First-principles data

| compound | space group | case | functional | result | experiment |
|---|---|---|---|---|---|
| zinc-blende InP | - | uniaxial [001] strain of +1.5% | LDA | volume 24.7 Å³/atom | unstrained InP (F-43m): volume = 25.03 Å³/atom (diffraction) |
| wurtzite BeO | P6₃mc | -1% (0001) biaxial strain | Tersoff (force field) | volume 7.3 Å³/atom | unstrained BeO (P63mc): volume = 6.90 Å³/atom (diffraction) |
| tetragonal BaAg₂S₂ | I4/mmm | - | PET-OMat-S (machine-learned potential) | volume 23.2 Å³/atom | BaAg2S2 (P-3m1): volume = 23.97 Å³/atom (diffraction) |
| trigonal AlBN₂ | P3m1 | +2.4% (10-10) biaxial strain | PBEsol on HSE06 bands+SOC | electron mobility at 300 K (mean over directions) 128.9 cm²/(V s); electron mobility at 300 K (in the strained plane, on average) 147.5 cm²/(V s); electron mobility at 300 K (normal to the strained plane) 91.72 cm²/(V s) | - |
| hexagonal Zr₂CN | P-6m2 | - | r²SCAN | volume 12.6 Å³/atom | - |
| tetragonal TiNbCN | I4₁md | - | GGA-PBE | formation energy -1.24 eV/atom | - |
| tetragonal Cd₃SnSe₄ | P4/mmm | - | LAK | density of states within about 0.2 eV of the Fermi level 0.103 states/eV per atom | - |
| AlB2-type VB₂ | P6/mmm | - | GGA-PBEsol | resistivity from phonons at 300 K (in the basal plane) 8.398 μΩ cm; resistivity from phonons at 300 K (along c) 6.304 μΩ cm; electron-phonon coupling constant λ 0.306; electrons' mean free path at 300 K 9.912 nm | resistivity = 13 μΩ cm, resistivity = 16 μΩ cm (AlB2 type, 293 K) |